Crystal	Space group	System	Functional	Remark	Result	experiment
Heusler ZnCo2Ge	-	keeping the FeCo2Ge lattice	PBE	-	lowest q = 0 optical phonon frequency ν_opt (minus sign if imaginary) 184.2 cm^-1	-
rhombohedral ordered GaP0.4As0.6	R3m, no. 160	+0.75% uniaxial strain parallel to [11-20]	PET-OMAD-S+D3(BJ) (machine-learned potential)	-	strain energy 0.348 meV/atom; axial stress under uniaxial loading (tensile positive) 0.750 GPa	-
Si2GeSn	P3m1	-	PBEsol	-	volume per atom 24.1 Å³ per atom	-
η2-AlCu	C2/m, no. 12	-	revTPSS	-	calculated bandgap 0.00 eV	band gap 0 eV (metallic, no gap)
tetragonal TaNb2W4Al	P4/mmm, no. 123	(110) in-plane biaxial strain of +1.2%	PET-MAD-S 1.6 (machine-learned potential)	-	volume per atom 16.7 Å³ per atom	-
monoclinic HfTa2NbC4	Cm, no. 8	(001) in-plane biaxial strain of -0.75%	LDA	-	volume per atom 10.9 Å³ per atom	-
monoclinic NiSbS4	P2/m, no. 10	-	revTPSS	-	density of states N(E) averaged over approximately E_F ± 0.2 eV 0.484 states/eV per atom	-
tetragonal Ca2BiTaO6	I4/m, no. 87	P = 8 GPa	LDA	-	hole eff. mass (directional harmonic avg.) 0.451 m_0	-
tetragonal BaYCuCoO5	P4mm, no. 99	+3% axial strain along [100] at fixed cross-section	PBE	-	total magnetic moment per atom 0.27 μB/atom	-
Mn3Ru3In2C2	Pmmm	-	MACE-MPA-0 (machine-learned potential)	not the ground state	lowest q = 0 optical phonon frequency ν_opt (minus sign if imaginary) 78.60 cm^-1	-
ZrSe2	-	isolated sheet	PBEsol	-	CBM depth below vacuum 5.21 eV	-
Sr2ZrNbO6	P4/mmm	-	PBE	-	E_form -3.01 eV per atom	-
Co2NiSi6	P-3m1	-0.5% biaxial strain in the (0001) plane	PET-OMat-S (machine-learned potential)	-	volume per atom 12.8 Å³ per atom	-
hexagonal Mo2ZrN3	P-6m2, no. 187	-	RPBE	doubtful: it includes the strain energy of another functional's geometry	E_form -0.45 eV per atom	-
HfSnSe4	-	isolated sheet, uniaxial strain ε_xx = -2%, x ∥ shortest lattice vector	LDA	-	calculated bandgap 0.00 eV	-
rhombohedral CoPd	R-3m, no. 166	P = 3 GPa	SevenNet-0 (machine-learned potential)	-	volume per atom 13.2 Å³ per atom	-
orthorhombic RuB4	Pnnm, no. 58	-2.4% uniaxial strain parallel to [100]	PBE	doubtful	density of states N(E) averaged over approximately E_F ± 0.2 eV 0.202 states/eV per atom	-
monoclinic InSb3Se3Te3	Cm, no. 8	-	PBE+D3(BJ)	-	calculated density 6.417 g/cm3; avg. NN distance r_NN 2.863 Å; a-axis lattice constant 19.37 Å; b-axis length 4.153 Å; c 7.143 Å; β angle of the conventional unit cell 97.78 deg	-
CePdBi	F-43m	-	PBE	-	volume per atom 27.0 Å³ per atom	-
elpasolite Cs2NaYCl6	-	P = 1.5 GPa	GLLB-SC	-	conduction-band effective mass 1.21 m_0	-
orthorhombic CsPbClI2	Pmmm, no. 47	P = 3 GPa	PBE	-	distance from Pb to its farthest first-shell neighbor 2.743 Å; ΔV/V -13.66 %	-
BaAl2HfO6	P4/mmm	at 5 GPa	PET-MAD-S 1.6 (machine-learned potential)	-	volume per atom 10.2 Å³ per atom	-
TaLiS2	P63/mmc	-	PBE	-	volume per atom 18.9 Å³ per atom	-
MgNb2O6	P42/mnm	-1.5% biaxial strain in the (001) plane	PBEsol	-	lattice strain Δd/d_0 of the (001) planes 1.041 %	-
orthorhombic Li2PtO2	Immm, no. 71	-	r2SCAN	-	calculated bandgap 2.09 eV	-
trigonal MoSi2C3	P3m1, no. 156	-	PET-OMat-S (machine-learned potential)	without LO-TO splitting	top zone-centre optical mode 829 cm^-1	-
cubic AlSb	F-43m, no. 216	-	PET-OMAD-S (machine-learned potential)	-	volume per atom 29.1 Å³ per atom	volume 28.86 Å³/atom (diffraction)
monoclinic ZnV2O6	C2, no. 5	(001) in-plane biaxial strain of +1.5%	PBEsol	-	strain energy 1.529 meV/atom; average in-plane normal stress (+ tensile, − compressive) 1.238 GPa	-
HfGeSi2O8	Pmmm	at 10 GPa	PBEsol	-	conduction-band effective mass 0.49 m_0	-
La2TiAlSe6	P4/mmm	-	PBEsol	-	calculated density 5.873 g/cm3; avg. NN distance r_NN 2.635 Å; a-axis lattice constant 4.880 Å; c 9.814 Å; mean Se-site bond distance (CN = 2) 2.444 Å	-
6H-ZnS	P63mc, no. 186	P63mc (form 1) before relaxation	r2SCAN	-	energy difference ΔE with respect to the wurtzite phase -1.81 meV/atom	-
rutile-type RuO2	-	-1% uniaxial strain parallel to [001]	PW91	-	volume per atom 10.6 Å³ per atom	unstrained RuO2 (P42/mnm): volume 10.46 Å³/atom (diffraction)